Relaxed structures from a DFT study of interstitial Zn in Ga2O3 (C2/m)

They can include metastable forms, forms that only their symmetry keeps from distorting, and reference structures, such as a clean host or a free molecule. Many lattices were held, and may come from another functional.

A supercell with the defect (36 Ga, 54 O and 1 Zn atoms, charge +2), relaxed in r2SCAN:
91
Lattice="0 9.1397 0 7.5287 4.5699 -5.651 -10.8849 0 -5.6579" pbc="T T T"
O -3.703 6.087 -9.963
O -3.709 9.187 -9.947
O -3.709 12.129 -9.947
Ga -2.781 4.521 -9.788
Ga -2.782 7.654 -9.788
Ga -2.651 10.658 -9.631
O -6.012 4.537 -9.172
O -6.013 7.644 -9.173
O 0.254 9.151 -9.108
O -5.964 10.66 -9.06
O 0.256 12.17 -9.108
O 0.171 6.091 -8.89
O -2.209 4.497 -8.003
O -2.21 7.681 -8.002
Ga -1.371 6.089 -7.758
O -2.215 10.659 -7.849
Ga -5.591 4.519 -7.404
Ga -5.592 7.662 -7.405
O -4.671 6.091 -7.28
Ga 0.678 9.162 -7.321
Ga -5.453 10.66 -7.294
Ga 0.679 12.16 -7.322
Ga 1.147 6.092 -7.19
O 1.707 10.661 -7.089
O -4.488 3.074 -7.028
O 1.802 4.449 -7.026
O 1.802 7.734 -7.025
O -4.488 9.107 -7.028
Ga -8.676 1.519 -6.721
Ga -2.577 3.036 -6.689
Ga 3.689 4.532 -6.669
Ga -8.709 4.575 -6.711
Ga -8.709 7.604 -6.712
Ga 3.689 7.647 -6.669
Ga -2.578 9.144 -6.688
Ga 3.593 10.659 -6.664
O -0.476 6.09 -6.119
O -0.667 3.067 -6.037
O -6.819 4.556 -6.001
O 5.519 4.574 -6.01
Zn -3.373 6.091 -5.981
O -6.819 7.623 -6.002
O 5.519 7.603 -6.01
O -0.666 9.114 -6.037
O 5.487 10.659 -6.004
O -6.791 1.52 -5.934
O -8.858 3.026 -5.291
O -8.858 6.09 -5.295
O 3.4 6.09 -5.323
O -8.858 9.153 -5.292
O 3.43 9.163 -5.297
O -2.714 10.66 -5.307
O 3.43 12.156 -5.297
O -2.724 4.449 -5.225
O -2.724 7.732 -5.224
Ga -6.974 3.075 -4.629
Ga -0.8 4.537 -4.603
Ga -6.953 6.09 -4.638
Ga 5.277 6.089 -4.611
Ga -0.8 7.643 -4.603
Ga -6.974 9.105 -4.631
Ga 5.286 9.176 -4.606
Ga -0.809 10.66 -4.609
Ga 5.286 12.143 -4.606
O -4.931 6.088 -4.385
O 1.106 4.565 -4.291
O 1.106 7.613 -4.291
O 1.102 10.659 -4.304
O -5.09 3.007 -4.229
O -5.09 9.17 -4.23
Ga -4.023 1.519 -3.992
Ga 2.1 3.04 -3.981
Ga 2.099 6.089 -3.967
Ga 2.101 9.138 -3.981
Ga -4.074 4.489 -3.874
Ga -4.075 7.688 -3.873
O -1.168 3.026 -3.454
O -1.157 6.09 -3.512
O -1.168 9.154 -3.454
O -3.63 1.52 -2.198
O 2.574 3.048 -2.198
O -3.484 4.588 -2.177
O 2.586 6.089 -2.199
O -3.483 7.589 -2.176
O 2.575 9.13 -2.198
Ga -0.691 3.037 -1.684
Ga -0.739 6.09 -1.697
Ga -0.691 9.142 -1.684
O 0.309 1.52 -1.379
O 0.28 4.575 -1.395
O 0.28 7.604 -1.395

A supercell with the defect (64 Ga, 96 O and 1 Zn atoms, charge +2), relaxed in r2SCAN:
161
Lattice="0 -12.1863 0 10.8849 0 5.6579 -2.7817 -6.0931 11.3065" pbc="T T T"
O -0.293 -4.569 1.386
Ga 0.577 -12.232 1.527
Ga 0.576 -9.093 1.525
Ga 0.706 -6.077 1.695
Ga 0.706 -3.061 1.696
O 3.572 -7.625 2.218
O 3.55 -4.57 2.219
O 3.571 -1.515 2.218
O 3.555 -10.663 2.428
O 1.139 -12.237 3.313
O 1.139 -9.084 3.311
O 1.166 -6.103 3.47
O 1.166 -3.035 3.471
Ga 2.01 -10.659 3.551
Ga 4.039 -7.582 3.991
Ga 4.032 -4.57 3.995
Ga 4.038 -1.558 3.99
Ga 4.53 -10.664 4.132
O 5.163 -12.315 4.292
O 5.162 -9.013 4.292
O 5.044 -6.078 4.265
O 5.044 -3.062 4.265
Ga 0.785 -13.72 4.637
Ga 7.057 -12.246 4.587
Ga 7.056 -9.08 4.587
Ga 0.785 -7.604 4.636
Ga 6.957 -6.072 4.593
Ga 0.818 -4.569 4.628
Ga 6.956 -3.068 4.593
O 2.898 -10.662 5.192
O 2.694 -13.673 5.281
O 8.877 -12.189 5.274
Zn -0.022 -10.664 5.313
O 8.877 -9.137 5.274
O 2.694 -7.653 5.28
O 8.852 -6.071 5.296
O 2.706 -4.57 5.318
O 8.852 -3.068 5.296
O 6.766 -10.663 5.975
O 6.795 -7.574 5.988
O 0.654 -6.089 6.025
O 6.785 -4.57 6
O 0.654 -3.051 6.025
O 6.795 -1.566 5.988
O 0.643 -12.296 6.087
O 0.644 -9.031 6.085
Ga 2.567 -12.219 6.707
Ga 8.627 -10.663 6.677
Ga 2.567 -9.107 6.705
Ga 8.644 -7.563 6.683
Ga 2.542 -6.08 6.728
Ga 8.674 -4.57 6.708
Ga 2.542 -3.06 6.728
Ga 8.645 -1.576 6.682
O -1.549 -10.664 6.917
O -1.697 -13.749 7.046
O 4.472 -12.18 7.015
O 10.539 -10.663 6.983
O 4.472 -9.146 7.015
O -1.696 -7.58 7.047
O 10.54 -7.555 7.009
O 4.45 -6.099 7.026
O -1.687 -4.571 7.049
O 4.451 -3.041 7.026
O 10.541 -1.583 7.01
Ga -0.675 -15.254 7.341
Ga 5.465 -13.711 7.311
Ga 5.478 -10.663 7.344
Ga 5.465 -7.615 7.312
Ga -0.675 -6.074 7.34
Ga 5.449 -4.57 7.309
Ga -0.711 -12.268 7.435
Ga -0.71 -9.061 7.434
O 8.239 -12.224 7.779
O 2.189 -10.663 7.797
O 8.239 -9.101 7.779
O 2.198 -13.72 7.871
O 2.197 -7.607 7.871
O 8.303 -6.075 7.877
O 2.175 -4.57 7.898
O 8.303 -3.064 7.876
O -0.19 -15.234 9.119
O 5.915 -13.697 9.098
O 5.94 -10.662 9.117
O 5.915 -7.628 9.098
O -0.19 -6.092 9.119
O 5.902 -4.57 9.091
O -0.187 -12.185 9.159
O -0.187 -9.141 9.159
Ga 2.657 -13.712 9.649
Ga 8.645 -12.239 9.556
Ga 2.617 -10.663 9.609
Ga 8.645 -9.086 9.557
Ga 2.656 -7.613 9.649
Ga 8.801 -6.088 9.645
Ga 8.801 -3.051 9.645
O 9.563 -10.662 9.672
Ga 2.654 -4.57 9.676
O 9.769 -13.677 9.907
O 3.629 -12.172 9.911
O 3.629 -9.153 9.911
O 9.769 -7.647 9.907
O 3.642 -15.232 9.965
O 3.642 -6.093 9.965
O 9.798 -4.569 9.951
Ga 5.566 -15.231 10.245
Ga 5.566 -6.094 10.245
Ga -0.564 -16.756 10.261
Ga -0.566 -13.716 10.288
Ga 5.529 -12.184 10.276
Ga -0.58 -10.663 10.324
Ga 5.529 -9.14 10.276
Ga -0.566 -7.609 10.288
O 7.455 -15.231 10.947
O 7.455 -6.095 10.947
O 1.323 -16.756 11.042
O 1.319 -13.718 10.967
O 7.43 -12.201 10.963
O 1.314 -10.663 10.96
O 7.43 -9.125 10.964
O 1.319 -7.607 10.967
O 5.402 -4.57 11.648
O -0.74 -15.256 11.685
O 5.38 -13.711 11.663
O -0.742 -12.198 11.692
O 5.389 -10.663 11.67
O -0.742 -9.128 11.692
O 5.379 -7.615 11.663
O -0.74 -6.07 11.685
Ga 1.164 -15.196 12.347
Ga 7.3 -10.663 12.333
Ga 1.163 -6.129 12.347
Ga 7.293 -4.57 12.334
Ga 7.271 -13.717 12.351
Ga 1.151 -12.179 12.37
Ga 1.15 -9.147 12.37
Ga 7.272 -7.609 12.351
O 3.044 -15.247 12.734
O 3.052 -12.19 12.684
O 3.052 -9.136 12.684
O 3.043 -6.079 12.735
Ga 4.089 -16.756 12.952
Ga 4.052 -13.71 12.977
Ga 4.046 -10.663 12.97
Ga 4.051 -7.616 12.976
O 6.91 -15.243 13.504
O 7.015 -12.171 13.509
O 7.015 -9.156 13.51
O 6.91 -6.084 13.504
O 4.603 -13.666 14.727
O 4.543 -10.663 14.736
O 4.603 -7.66 14.727
O 4.459 -16.756 14.755
Ga 7.424 -15.233 15.26
Ga 7.409 -12.185 15.306
Ga 7.409 -9.14 15.306
Ga 7.425 -6.092 15.26
O 8.418 -16.755 15.577
O 8.416 -13.714 15.591
O 8.424 -10.663 15.567
O 8.416 -7.612 15.591

A supercell with the defect (36 Ga, 54 O and 1 Zn atoms, charge +2), relaxed in HSE06:
91
Lattice="0 9.1259 0 7.529 4.563 -5.6313 -10.8985 0 -5.6559" pbc="T T T"
O -3.707 6.084 -9.947
O -3.71 9.172 -9.932
O -3.71 12.121 -9.933
Ga -2.788 4.523 -9.767
Ga -2.788 7.644 -9.766
Ga -2.668 10.646 -9.616
O -5.996 4.533 -9.151
O -5.997 7.637 -9.152
O 0.274 9.138 -9.082
O 0.276 12.157 -9.082
O -5.946 10.648 -9.038
O 0.181 6.084 -8.864
O -2.217 4.51 -7.987
O -2.217 7.656 -7.986
Ga -1.354 6.083 -7.75
O -2.24 10.647 -7.837
Ga -5.586 4.517 -7.388
Ga -5.587 7.653 -7.388
Ga 0.69 9.148 -7.299
Ga -5.444 10.648 -7.277
Ga 0.69 12.147 -7.299
O -4.683 6.085 -7.25
Ga 1.155 6.084 -7.168
O 1.705 10.648 -7.059
O -4.49 3.074 -7.012
O 1.804 4.449 -6.999
O 1.803 7.72 -6.999
O -4.49 9.096 -7.012
Ga -8.686 1.521 -6.716
Ga -2.576 3.036 -6.676
Ga 3.693 4.529 -6.651
Ga -8.718 4.571 -6.709
Ga -8.718 7.597 -6.709
Ga 3.693 7.639 -6.651
Ga -2.576 9.132 -6.675
Ga 3.596 10.647 -6.645
O -0.473 6.084 -6.115
O -0.666 3.067 -6.032
O -6.828 4.552 -6.004
O 5.519 4.573 -6.001
Zn -3.368 6.085 -5.967
O -6.829 7.616 -6.004
O 5.519 7.595 -6.001
O -0.665 9.102 -6.032
O 5.493 10.647 -5.992
O -6.794 1.521 -5.934
O -8.861 3.024 -5.279
O -8.864 6.084 -5.281
O 3.409 6.084 -5.295
O -8.861 9.145 -5.279
O 3.439 9.155 -5.269
O -2.711 10.647 -5.286
O 3.439 12.139 -5.269
O -2.722 4.443 -5.204
O -2.722 7.727 -5.203
Ga -6.974 3.077 -4.63
Ga -0.795 4.533 -4.586
Ga -6.963 6.084 -4.629
Ga 5.286 6.085 -4.591
Ga -0.795 7.636 -4.586
Ga -6.974 9.092 -4.631
Ga 5.295 9.166 -4.584
Ga -0.805 10.647 -4.593
Ga 5.295 12.128 -4.584
O -4.93 6.083 -4.377
O 1.112 4.562 -4.282
O 1.112 7.606 -4.281
O 1.107 10.647 -4.295
O -5.089 3.008 -4.229
O -5.089 9.16 -4.229
Ga -4.032 1.521 -3.991
Ga 2.098 3.039 -3.974
Ga 2.096 6.084 -3.959
Ga 2.098 9.129 -3.974
Ga -4.083 4.487 -3.87
Ga -4.085 7.68 -3.87
O -1.134 6.085 -3.499
O -1.144 3.025 -3.441
O -1.144 9.144 -3.441
O -3.648 1.521 -2.201
O 2.56 3.046 -2.195
O -3.506 4.585 -2.177
O 2.57 6.084 -2.194
O -3.505 7.583 -2.177
O 2.561 9.122 -2.195
Ga -0.68 3.036 -1.675
Ga -0.724 6.084 -1.687
Ga -0.68 9.133 -1.675
O 0.311 1.522 -1.37
O 0.284 4.571 -1.386
O 0.284 7.598 -1.386

A supercell with the defect (36 Ga, 54 O and 1 Zn atoms, charge +2), relaxed in PBEsol:
91
Lattice="0 9.148 0 7.5225 4.574 -5.6366 -10.8866 0 -5.6577" pbc="T T T"
O -3.701 6.098 -9.954
O -3.707 9.196 -9.932
O -3.706 12.147 -9.932
Ga -2.781 4.532 -9.775
Ga -2.78 7.663 -9.773
Ga -2.655 10.672 -9.616
O -6.02 4.546 -9.16
O -6.021 7.655 -9.16
O 0.247 9.162 -9.091
O 0.25 12.185 -9.091
O -5.969 10.674 -9.046
O 0.168 6.1 -8.873
O -2.203 4.502 -7.993
O -2.204 7.691 -7.991
O -2.208 10.672 -7.838
Ga -1.374 6.097 -7.729
Ga -5.583 4.529 -7.396
Ga -5.584 7.671 -7.396
O -4.657 6.101 -7.289
Ga 0.682 9.172 -7.308
Ga -5.445 10.674 -7.285
Ga 0.682 12.175 -7.308
Ga 1.159 6.099 -7.18
O 1.708 10.673 -7.081
O -4.486 3.081 -7.02
O 1.806 4.454 -7.011
O 1.805 7.744 -7.01
O -4.486 9.119 -7.02
Ga -8.67 1.524 -6.72
Ga -2.575 3.042 -6.681
Ga 3.694 4.539 -6.656
Ga -8.704 4.582 -6.711
Ga -8.704 7.614 -6.711
Ga 3.694 7.658 -6.656
Ga -2.575 9.155 -6.681
Ga 3.595 10.672 -6.651
O -0.465 6.097 -6.098
O -0.664 3.073 -6.026
O -6.813 4.565 -5.996
O 5.522 4.582 -5.993
Zn -3.381 6.101 -5.968
O -6.814 7.632 -5.996
O 5.522 7.614 -5.993
O -0.663 9.124 -6.025
O 5.491 10.672 -5.987
O -6.784 1.524 -5.927
O -8.851 3.032 -5.292
O -8.854 6.099 -5.293
O 3.403 6.099 -5.31
O -8.852 9.166 -5.294
O 3.432 9.177 -5.284
O -2.711 10.673 -5.299
O 3.432 12.17 -5.283
O -2.72 4.46 -5.219
O -2.721 7.741 -5.217
Ga -6.97 3.081 -4.622
Ga -0.795 4.548 -4.592
Ga -6.952 6.099 -4.63
Ga 5.28 6.1 -4.593
Ga -0.795 7.651 -4.59
Ga -6.97 9.117 -4.623
Ga 5.288 9.189 -4.587
Ga -0.805 10.674 -4.595
Ga 5.288 12.159 -4.587
O -4.924 6.097 -4.382
O 1.111 4.572 -4.279
O 1.111 7.624 -4.279
O 1.106 10.672 -4.297
O -5.084 3.015 -4.224
O -5.084 9.181 -4.226
Ga -4.023 1.524 -3.988
Ga 2.101 3.046 -3.971
Ga 2.1 6.098 -3.957
Ga 2.101 9.15 -3.971
Ga -4.072 4.497 -3.865
Ga -4.074 7.699 -3.863
O -1.158 6.1 -3.503
O -1.172 3.035 -3.447
O -1.172 9.166 -3.447
O -3.625 1.524 -2.196
O 2.589 3.054 -2.193
O -3.466 4.597 -2.174
O 2.599 6.097 -2.193
O -3.465 7.598 -2.174
O 2.59 9.141 -2.193
Ga -0.681 3.044 -1.681
Ga -0.728 6.099 -1.692
Ga -0.681 9.155 -1.681
O 0.316 1.526 -1.382
O 0.287 4.583 -1.391
O 0.287 7.616 -1.392
